trigonal W₂AlN₃ [P3m1] by PET-OMAD-S (machine-learned potential) (remark: without LO-TO splitting) => top zone-centre optical mode 959 cm⁻¹
InGa5N5Sb [P3m1] by GFN1-xTB (tight binding) (remark: without LO-TO splitting) => top zone-centre optical mode 525 cm⁻¹
monoclinic Ge₃Si [C2/m], +3% uniaxial strain along [001], other dimensions held by DFT (r2SCAN) (remark: without LO-TO splitting) => top zone-centre optical mode 454 cm⁻¹
orthorhombic K₂Se₃ (dipotassium triselenide) [Cmc2₁], -3% biaxial strain in the (010) plane, other dimensions held by CHGNet 0.3.0 (machine-learned potential) (remark: doubtful: it relaxed to a cell whose proportions differ from the given one's by over 8%; without LO-TO splitting) => top zone-centre optical mode 168 cm⁻¹
tetragonal Zr₂GaBiTe₂ [P-4m2] by MACE-MPA-0 (machine-learned potential) (remark: without LO-TO splitting) => top zone-centre optical mode 174 cm⁻¹
tetragonal Al₂PAs [P-4m2] by MS2 (remark: without LO-TO splitting) => top zone-centre optical mode 429 cm⁻¹
AuInSe2 [P3m1] by PET-MAD-S 1.6 (machine-learned potential) (remark: without LO-TO splitting) => top zone-centre optical mode 217 cm⁻¹
rock salt lead monoselenide [Fm-3m], -2% biaxial strain in the (111) plane by DFT (PBEsol) (remark: without LO-TO splitting) => top zone-centre optical mode 63 cm⁻¹; vs measured: unstrained PbSe (Fm-3m): zone-centre TO phonon 44 cm⁻¹ (300 K)
orthorhombic In₄TeSe₂S [Fmm2] by DFT (PBEsol) (remark: without LO-TO splitting) => top zone-centre optical mode 288 cm⁻¹
trigonal SnPBr [P3m1], on the lattice of SnAsBr by rVV10 (remark: without LO-TO splitting) => top zone-centre optical mode 269 cm⁻¹
AuBr, sheet, -1% biaxial strain in its plane by DFT (PBE) (remark: without LO-TO splitting) => top zone-centre optical mode 233 cm⁻¹
hcp titanium, +1% biaxial strain in the (0001) plane by PET-MAD-S 1.6 (machine-learned potential) (remark: without LO-TO splitting) => top zone-centre optical mode 194 cm⁻¹
1T-titanium(IV) selenide [P-3m1] by PBE+D3(BJ) (remark: without LO-TO splitting) => top zone-centre optical mode 313 cm⁻¹
γ-GaSe [R3m], +0.75% biaxial strain in the (0001) plane by PBE+D3(BJ) (remark: without LO-TO splitting) => top zone-centre optical mode 306 cm⁻¹; vs measured: unstrained GaSe (γ, R3m): highest zone-centre phonon 307.4 cm⁻¹ (single crystal, 298 K, A1 mode, Raman scattering)
tetragonal ReMoO₆ [P42₁2] by CHGNet 0.3.0 (machine-learned potential) (remark: doubtful; without LO-TO splitting) => top zone-centre optical mode 945 cm⁻¹
GeSe (germanium(II) selenide), nanosheet, +0.75% uniaxial strain along a shortest lattice vector by DFT (PBE) (remark: without LO-TO splitting) => top zone-centre optical mode 232 cm⁻¹
delta-TaN [Fm-3m] by SevenNet-l3i5 (machine-learned potential) (remark: without LO-TO splitting) => top zone-centre optical mode 385 cm⁻¹
AuCu3-type YPt₃ by DFT (PBE) (remark: without LO-TO splitting) => top zone-centre optical mode 195 cm⁻¹
MnPt4 [I4/mmm] by PET-OMat-S (machine-learned potential) (remark: without LO-TO splitting) => top zone-centre optical mode 245 cm⁻¹
tetragonal Sr₂RuSnO₆ [P4/mmm] by MACE-MPA-0 (machine-learned potential) (remark: without LO-TO splitting) => top zone-centre optical mode 724 cm⁻¹
trigonal Hg₂AsCl [P3m1], on the lattice of Cd2AsCl by PBE+D3(BJ) (remark: without LO-TO splitting) => top zone-centre optical mode 189 cm⁻¹
orthorhombic KV₂O₅ [Pmmn] by DFT (PBEsol) (remark: without LO-TO splitting) => top zone-centre optical mode 1018 cm⁻¹
trigonal In₃BN₄ [P3m1] by DFT (PBEsol) (remark: without LO-TO splitting) => top zone-centre optical mode 1154 cm⁻¹
ZrMoGeSi3 [Amm2] by PET-OMat-S (machine-learned potential) (remark: without LO-TO splitting) => top zone-centre optical mode 300 cm⁻¹
wurtzite boron monophosphide [P6₃mc], -1.5% uniaxial strain along [11-20] by GFN1-xTB (tight binding) (remark: without LO-TO splitting) => top zone-centre optical mode 804 cm⁻¹; vs measured: unstrained BP (zinc blende, F-43m): highest zone-centre phonon 794 cm⁻¹ (300 K, Raman scattering)
RuAl2 [I4/mmm] by SCAN (remark: without LO-TO splitting) => top zone-centre optical mode 463 cm⁻¹
cubic MgO (magnesium monoxide) [Fm-3m] by DFT (PBE) (remark: without LO-TO splitting) => top zone-centre optical mode 368 cm⁻¹; vs measured: highest zone-centre phonon 396 cm⁻¹ (rocksalt, single crystal, 300 K, infrared spectroscopic ellipsometry)
InTe (indium(II) telluride), nanosheet by RPBE (remark: without LO-TO splitting) => top zone-centre optical mode 188 cm⁻¹
cubic LiMg₂Pt [Fm-3m], +0.5% biaxial strain in the (001) plane by DFT (PBE) (remark: without LO-TO splitting) => top zone-centre optical mode 381 cm⁻¹
hexagonal SnMoS₂Se₂ [P-6m2], +2% biaxial strain in the (0001) plane by rev-vdW-DF2 (remark: without LO-TO splitting) => top zone-centre optical mode 342 cm⁻¹
rhombohedral Zn₂SeTe [R3m], -1% uniaxial strain along [0001] by CHGNet 0.3.0 (machine-learned potential) (remark: without LO-TO splitting) => top zone-centre optical mode 164 cm⁻¹
rhombohedral Rb₂K₂PCl [R-3m] by PET-OMat-S (machine-learned potential) (remark: without LO-TO splitting) => top zone-centre optical mode 213 cm⁻¹